According to PET-OMat-S (machine-learned potential), Li2 O6 Ti1 W1 (space group R3, no. 146) (pressure: 9 GPa) has a volume of 10 Å³/atom.
At the PET-OMAD-S (machine-learned potential) level, C4 Ge2 Li1 (space group Amm2, no. 38) (remark: doubtful: it relaxed to a cell whose proportions differ from the given one's by over 8%) shows a volume of 12 Å³/atom.
According to MACE-MPA-0 (machine-learned potential), ordered Si₀.₅Ge₂.₅N₄ (space group Pm, no. 6) has a volume of 12 Å³/atom.
According to SevenNet-0 (machine-learned potential), Mo1 O8 V3 (space group Cm, no. 8) (pressure: 3 GPa) has a volume of 12 Å³/atom.
According to PET-OMAD-S (machine-learned potential), GaSbP6 (space group R3m) (+2% biaxial strain in the (0001) plane) has a volume of 19 Å³/atom.
According to LDA, NaBiTi2O6 (space group P4mm) (at 4 GPa) has a volume of 11 Å³/atom.
According to PET-MAD-S 1.6 (machine-learned potential), NaScHf2O6 (space group Pmm2) (at 1.5 GPa) has a volume of 13 Å³/atom.
According to rigid-ion Morse (force field), tetragonal BaTiO₃ (+1% (100) biaxial strain) (remark: doubtful) has a volume of 13 Å³/atom. In experiments on unstrained BaTiO3 (P4mm), the volume is 12.86 Å³/atom (diffraction).
According to PET-MAD-S 1.6 (machine-learned potential), B1 VC (+0.8% (001) biaxial strain) has a volume of 9 Å³/atom. Measurements on unstrained VC (Fm-3m) find a volume of 9.14 Å³/atom (diffraction).
At the PBE+U level, BaEu2SiO5 (space group I4/mcm) shows a volume of 15 Å³/atom.
At the optB88-vdW level, Ge1 S1 Se1 Sn1 (space group Pmc2₁, no. 26) (-1% (001) biaxial strain) shows a volume of 26 Å³/atom.
At the rigid-ion Morse (force field) level, Al1 Fe3 O6 (space group R3, no. 146) shows a volume of 9 Å³/atom.
At the PET-OMat-S (machine-learned potential) level, Fe2 Ni1 (space group P3̄m1, no. 164) shows a volume of 11 Å³/atom.
According to MACE-MPA-0 (machine-learned potential), ordered Hf₀.₈Ti₀.₂C (space group Immm, no. 71) has a volume of 12 Å³/atom.
At the MACE-MPA-0 (machine-learned potential) level, double perovskite Sr₂CuTeO₆ (+0.8% (001) biaxial strain) shows a volume of 13 Å³/atom. Experiment gives unstrained Sr2CuTeO6 (I4/m) a volume of 12.49 Å³/atom (diffraction).
At the PET-OMAD-S (machine-learned potential) level, ordered Ge₀.₅Si₀.₅O₂ (space group P6₃, no. 173) shows a volume of 17 Å³/atom.